Calculated properties

NiAsO3 (space group #162)
functional: r2SCAN+U
bulk modulus: 103 GPa

Rb8Li8Mg7CoO16 (space group #8)
functional: r2SCAN meta-GGA
density: 3.67 g/cm³
energy above competing phases: 27 meV/atom
cohesive energy: 4.04 eV/atom

LuFe4Ge2 (space group #58)
functional: r2SCAN meta-GGA
density: 8.82 g/cm³
energy above competing phases: 28 meV/atom
cohesive energy: 4.67 eV/atom
states at Fermi level: 0.45 per eV per atom

stannite-type Cu2CdGeTe4
functional: r2SCAN meta-GGA
density: 5.96 g/cm³
energy above competing phases: 12 meV/atom
cohesive energy: 2.96 eV/atom
expt.: density = 6.12 g/cm³ (stannite, 300 K, X-ray)

LaAl11 (space group I41/amd), (211) surface
functional: r2SCAN meta-GGA
surface energy: 0.93 J/m2

Ca2Ni6As5 (space group #139)
functional: r2SCAN meta-GGA
net magnetic moment: 0.00 μB/atom

Th2OsSb (space group #11)
functional: r2SCAN+rVV10
surface energy of the lowest termination of the easiest face: 0.81 J/m²
work function of the lowest termination of the easiest face: 4.03 eV

MoSeS (space group #164), phosphorus atom occupying a sulfur lattice site (P_S)
functional: the study of a defect (r2SCAN+rVV10, along one configuration coordinate)
room-temperature width of the acceptor's emission band: 0.13 eV

BaAg2GeS4 (space group #121)
functional: r2SCAN meta-GGA
volume: 23.7 Å³/atom
expt.: volume = 23.36 Å³/atom (diffraction)

anti-K2NiF4-type Ca4Sb2O
functional: HSE06 hybrid DFT
formation energy: -1.74 eV/atom

Zr4C3N(01-18) surface (space group #166)
functional: the study of adsorption in BEEF-vdW (on RPBE's structures)
spread of the adsorption energy of O over BEEF-vdW's ensemble: 0.14 eV

CrSn(PO4)2 (space group #11)
functional: r2SCAN+U
bulk modulus: 42 GPa

K3AuSe2 (space group #167)
functional: r2SCAN+rVV10
formation energy: -1.09 eV/atom

SrGa2As2 (space group P2/m)
functional: r2SCAN meta-GGA
density: 5.14 g/cm³
energy above competing phases: -22 meV/atom
cohesive energy: 3.42 eV/atom
expt.: density = 5.175 g/cm³ (monoclinic, 200 K, X-ray density)

HgGa4Sb4Te (space group #82)
functional: r2SCAN+rVV10
net magnetic moment: 0.00 μB/atom

Nb3SiC (space group #63), interstitial sulfur atom (S_i)
functional: r2SCAN meta-GGA
remark: with one C atom pushed out of its site, with the framework broken
binding energy of one added S atom: -3.18 eV